## S1 Se1 Sn1 [P63mc], two-dimensional structure, 2 layers
rev-vdW-DF2 results
remark: doubtful
IP: 6.6 eV

## (110)-oriented Ag1 Na1 O1 surface [F-43m], 5.9 Å film
DFT-PBE results
IP: 3.7 eV

## Al1 Se1 [C2/m], two-dimensional structure, 4 layers
r2SCAN+D3(BJ) results
IP: 5.1 eV

## (11-20)-oriented Ca1 Cu1 P1 surface [P63/mmc], 8.1 Å film
DFT-PBEsol results
IP: 3.7 eV

## Bi2Te3 [R-3m], sheet, 3 layers
rev-vdW-DF2 results
IP: 5.1 eV
observed: Bi2Te3 (R-3m): ionisation energy 5.3 eV (photoemission threshold)

## Zn2GeS4 [I-42m], (101) surface, 4.7 Å film
DFT (LDA) results
IP: 6.5 eV

## (100)-oriented gamma-AlH3 surface, 8.1 Å film
DFT (LDA) results
IP: 5.5 eV

## 2H beta-GaSe, two-dimensional structure, 2 layers
DFT-r2SCAN results
IP: 5.8 eV
observed: GaSe (P-6m2): ionisation energy 5.4 eV (ultraviolet photoemission in ultrahigh vacuum)